{"formula": "TaOBr2I", "sg": "#12", "xc": "rVV10", "remark": "doubtful", "mean electron effective mass [m_e]": 4.08}
{"formula": "LuFeNO", "sg": "P4/mmm", "xc": "DFT-LDA", "density of states within about 0.2 eV of the Fermi level [states/eV per atom]": 0.751, "mean Fermi velocity [10⁵ m/s]": 2.460, "spin polarisation near the Fermi level [%]": -71.43, "largest spin moment on one atom [μB]": 3.249}
{"formula": "Sr5CaO6 (strontium calcium oxide)", "sg": "#12", "xc": "MACE-MPA-0 (machine-learned potential)", "shear modulus (Hill average) [GPa]": 58.32, "Young's modulus (Hill average) [GPa]": 143.3, "Poisson's ratio (Hill average)": 0.228, "longitudinal speed of sound in a polycrystal [km/s]": 5.951, "transverse speed of sound in a polycrystal [km/s]": 3.531, "elastic Debye temperature [K]": 452.9}
{"formula": "Rb2MnI4 (rubidium manganese iodide)", "sg": "#139", "xc": "HISS", "net magnetic moment [μB/atom]": 0.00}
{"formula": "HfTiOS", "sg": "R3m", "xc": "DFT (PBEsol)", "density of states within about 0.2 eV of the Fermi level [states/eV per atom]": 0.472, "mean Fermi velocity [10⁵ m/s]": 3.929, "shear modulus (Hill average) [GPa]": 96.80, "Young's modulus (Hill average) [GPa]": 247.6, "elastic constant C11 [GPa]": 295.0, "elastic constant C12 [GPa]": 116.1}
{"formula": "SiTe2", "sg": "#72", "case": "(001) plane strained biaxially by +1.5%, remaining dimensions unchanged", "xc": "r2SCAN+D3(BJ)", "mean distance to the nearest neighbour [Å]": 2.523, "shortest distance from Si to its first shell of neighbours [Å]": 2.523, "longest distance from Si to its first shell of neighbours [Å]": 2.523}
{"formula": "CdPb4Te5 (cadmium lead telluride)", "sg": "#139", "xc": "optB88-vdW", "remark": "doubtful: the gap is so narrow that the bands may be inverted", "hole mass (harmonic mean over directions) [m_e]": 0.167}
{"formula": "SrO2 (strontium oxide)", "sg": "#63", "case": "(001) plane strained biaxially by +2%, remaining dimensions unchanged", "xc": "r2SCAN+D3(BJ)", "lowest optical phonon at the zone centre (negative if imaginary) [cm⁻¹]": 90.41, "mean electronic relative permittivity": 2.633, "long-wavelength refractive index (mean over directions)": 1.623}
{"formula": "CsRb2NbSe3Te", "sg": "#8", "xc": "MACE-MPA-0 (machine-learned potential)", "volume [Å³/atom]": 40.9}
{"formula": "CV2", "sg": "#164", "case": "under uniaxial strain of +1.2% in the [11-20] direction", "xc": "HSE06 hybrid DFT", "calculated band gap [eV]": 0.00, "lab value": "unstrained VC0.5 (alloy, orthorhombic, Pbcn): band gap = 0 eV (a metal, no gap)"}
{"formula": "TlCdInCl6", "sg": "P312", "xc": "TASK", "hole mass (harmonic mean over directions) [m_e]": 1.006}
{"formula": "CsLiHgSe2 (cesium lithium mercury selenide)", "sg": "#119", "xc": "PET-OMat-S+D3(BJ) (machine-learned potential)", "remark": "without LO-TO splitting", "highest zone-center phonon frequency [cm-1]": 271}
{"formula": "Ga4Se2TeS3", "sg": "P1", "xc": "PET-OMat-S (machine-learned potential)", "shear modulus (Hill average) [GPa]": 18.09, "Young's modulus (Hill average) [GPa]": 43.70, "highest zone-centre vibration of the computed cell [cm⁻¹]": 305.1, "energy of mixing from Ga2SeTe2 and Ga2SeS2 in the Imm2 structure [meV/atom]": 20.71, "Poisson's ratio (Hill average)": 0.208, "longitudinal speed of sound in a polycrystal [km/s]": 3.395}
{"formula": "Al-Zr-Zn-Sn compound AlZrZnSn", "sg": "#47", "xc": "HSE06 hybrid DFT", "density of states within about 0.2 eV of the Fermi level [states/eV per atom]": 0.333, "mean Fermi velocity [10⁵ m/s]": 7.026}
{"formula": "α-ZrSi", "sg": "Pnma", "xc": "HSE03", "density of states within about 0.4 eV of the Fermi level [states/eV per atom]": 0.255}
{"formula": "NaRbK2OI2", "sg": "#107", "xc": "HSE06 hybrid DFT", "mean electron effective mass [m_e]": 0.36}
{"formula": "Ta-Rh compound Ta3Rh5", "sg": "#38", "case": "lattice parameters set to Mo3Rh5 values", "xc": "DFT (PBEsol)", "phonon-limited resistivity at 300 K [μΩ cm]": 39.0}
{"formula": "K3P (potassium phosphide)", "sg": "#194", "xc": "HSE06 hybrid DFT", "calculated band gap [eV]": 0.83}
{"formula": "CuO (copper oxide)", "sg": "#131", "case": "under uniaxial strain of +1.2% in the [001] direction", "xc": "HSE06 hybrid DFT", "calculated band gap [eV]": 0.00}
{"formula": "Mg-Sc-Os compound Mg3Sc2Os", "sg": "#123", "xc": "r2SCAN+SOC", "density of states within about 0.2 eV of the Fermi level [states/eV per atom]": 0.381}
{"formula": "ordered Mg0.5Cd0.25Zn0.25Te", "sg": "#111", "xc": "DFT (PBEsol)", "hole mass (harmonic mean over directions) [m_e]": 0.281, "shear modulus (Hill average) [GPa]": 14.50, "Young's modulus (Hill average) [GPa]": 38.87, "elastic constant C11 [GPa]": 52.39, "elastic constant C12 [GPa]": 34.98}
{"formula": "Sr2GeSe4", "sg": "P21/m", "xc": "HSE06 hybrid DFT", "calculated smallest direct gap [eV]": 2.365, "lab value": "Sr2GeSe4 (Ama2): band gap = 2.0 eV (optical)"}
{"formula": "Zr-Au compound ZrAu3", "sg": "#139", "xc": "MACE-MPA-0 (machine-learned potential)", "lowest optical phonon at the zone centre (negative if imaginary) [cm⁻¹]": 85.74}
{"formula": "PO2", "sg": "#204", "xc": "SCAN+rVV10", "calculated band gap [eV]": 3.71}
{"formula": "Ag2HgSnS3Se", "sg": "Cm", "case": "-1% uniaxial strain along [010]", "xc": "r2SCAN meta-GGA", "lowest optical phonon at the zone centre (negative if imaginary) [cm⁻¹]": 20.32}
{"formula": "AuInTe4 (gold indium telluride)", "sg": "#12", "xc": "PET-OMat-S (machine-learned potential)", "lowest optical phonon at the zone centre (negative if imaginary) [cm⁻¹]": 37.35}
{"formula": "Ca2LaAlN (calcium lanthanum aluminum nitride)", "sg": "#123", "xc": "HISS", "calculated band gap [eV]": 0.00}
{"formula": "FeS", "sg": "P4/nmm", "case": "-1% uniaxial strain along [100]", "xc": "rVV10", "volume [Å³/atom]": 16.4, "lab value": "unstrained FeS (P4/nmm): volume = 16.98 Å³/atom (diffraction)"}
{"formula": "Au-Ni-Ag-In compound Au2NiAg3In2", "sg": "#21", "xc": "SevenNet-0 (machine-learned potential)", "transverse speed of sound in a polycrystal [km/s]": 0.929, "elastic Debye temperature [K]": 120.2}
{"formula": "Zr-Au compound Zr2Au", "sg": "#12", "xc": "DFT (PBEsol)", "volume [Å³/atom]": 20.3, "lab value": "Zr2Au (I4/mmm): volume = 20.52 Å³/atom (diffraction)"}
{"formula": "MgHg2Zn2Se5", "sg": "I-4m2", "xc": "vdW-DF3-opt2", "formation energy [eV/atom]": -0.56}
{"formula": "In2SbTe", "sg": "#123", "case": "lattice parameters set to Sc2SbTe values", "xc": "WC", "density of states within about 0.2 eV of the Fermi level [states/eV per atom]": 0.266, "mean Fermi velocity [10⁵ m/s]": 11.64}